As measured, Ga0.75Al0.25As (alloy, F-43m) has a band gap of 1.81 eV (film, 300 K, direct, reflectivity). Ga3AlAs4 [P-4m2] was studied in HSE06 (remark: doubtful: differences from other cells or methods may come from unequal k-meshes, smearings or other settings), where its calculated widest gap near the Fermi level equals 1.708 eV.
A neutral native silver interstitial in BaAgAuSnSe₄ [No. 5] (32-atom simulation cell, with respect to the elemental phases) was studied in HSE06 (remark: doubtful: it includes the strain energy of another functional's geometry), where its formation energy equals 1.56 eV.
The (010) surface of SnPtS₂Te₂ [No. 44] (7.8 Å thick) was studied in r²SCAN, where its surface energy equals 0.36 J/m2.
PtAg₃Zn₄ [No. 123] was studied in LDA, where its density of states within about 0.2 eV of the Fermi level equals 0.289 states/eV per atom.
Within WC, the (100) surface of PbTi2O5 [Pmmn] (7.4 Å film) is found to have a calculated smallest direct gap of 2.997 eV.
Within optB88-vdW, the (101̄1) surface of Pd₂AuSn₄ [No. 166] (11.2 Å thick) (remark: doubtful: it includes the strain energy of another functional's geometry) is found to have a surface energy of 0.69 J/m2.
Bi substituting for Cd (site 2 of 2) in Cd2GeSiP4 [I-4] (1 in 10) was studied in LDA, where its substitution energy equals 2.25 eV.
Within r2SCAN+D3(BJ), HfZrSSe₃ [No. 8] is found to have a mean spacing of the layers of 6.127 Å.
The (10-10) surface of Li2NbF6 [P-31m] (12.8 Å film) was studied in PET-MAD-S 1.6 (machine-learned potential), where its surface energy equals 0.39 J/m2.
A neutral native rubidium interstitial in RbGaSbH [No. 156] (36-atom supercell) was studied in r²SCAN, where its largest shift of a host atom equals 0.568 Å.
Within PBEsol, a neutral vacant potassium site (12-fold site) in gamma-salt of tartar (24-atom simulation cell, with respect to the elemental phases) is found to have a formation energy of 3.61 eV.
Within r²SCAN, oxygen replacing fluorine in Rb₂NaTiF₆ [No. 225] (substitution level 1/24) is found to have a lattice constant a of 8.490 Å, a mean distance from the doped site to its nearest neighbour of 1.697 Å and a change in volume per atom of -0.032 %.
Within r²SCAN, the (110) surface of Fe₄CoPd₂Ni [No. 99] (3.7 Å thick) (remark: doubtful: it includes the strain energy of another functional's geometry) is found to have a surface energy of 2.10 J/m2.
Hafnium replacing uranium in UNi₄Zn [No. 216] (substitution level 1/4) was studied in r2SCAN+SOC, where its substitution energy equals -0.84 eV.
Within LDA, A15 Ti₃Pt is found to have a density of states within about 0.4 eV of the Fermi level of 1.267 states/eV per atom.
Experimentally, undoped CaTiO3 (Pnma) has a band gap of 3.24 eV (powder, diffuse reflectance). A neutral vacant titanium site in CaTiO₃ (calcium titanium trioxide) [No. 74] (40-atom supercell) was studied in SCAN+rVV10 (remark: doubtful: the moment doesn't fit the electron count, so bands are partly filled on this k-mesh), where its calculated widest gap near the Fermi level equals 1.788 eV and its calculated gap between filled and empty levels equals 0.000 eV.
Within PBEsol, scandium replacing titanium (12-fold site) in Ti₂As [No. 157] (substitution level 1/18) is found to have a density of states within about 0.4 eV of the Fermi level of 0.873 states/eV per atom.
The (112̄0) surface of TaVMoC₂ [No. 160] (9.1 Å thick) was studied in optB88-vdW, where its calculated band gap equals 0.00 eV.
Within GW (G0W0@HSE06), a neutral Se vacancy (next to 2 Bi and 1 In) in Bi2InSe4I [C2/m] (24-atom cell) is found to have a calculated widest gap near the Fermi level of 1.594 eV and a calculated gap between filled and empty levels of 1.594 eV.
The (110) surface of ZrRhAs [No. 216] (10.7 Å thick) was studied in r²SCAN, where its ionization potential equals 3.85 eV.
Within HSE06, indium replacing aluminum in YAlO₃ (yttrium monoaluminate) [No. 62] (25% In doping) is found to have a lattice constant a of 5.486 Å, a lattice constant b of 7.564 Å, a lattice constant c of 5.236 Å, a mean distance from the doped site to its 6 nearest neighbours of 2.113 Å and a change in volume per atom of 7.234 %.
The (112̄0) surface of Na₂Ta₂SeS₃ [No. 156] (5.1 Å thick) was studied in PBEsol, where its work function equals 3.68 eV.
Ti₂CoAl₃ [No. 194] was studied in SOGGA, where its density of states within about 0.4 eV of the Fermi level equals 0.966 states/eV per atom, its spin polarisation near the Fermi level equals 2.23 % and its largest spin moment on one atom equals 0.465 μB.
The (110) surface of ScZrRuIn [P4mm] (4.5 Å film) was studied in HSE06 (remark: doubtful), where its work function equals 3.91 eV.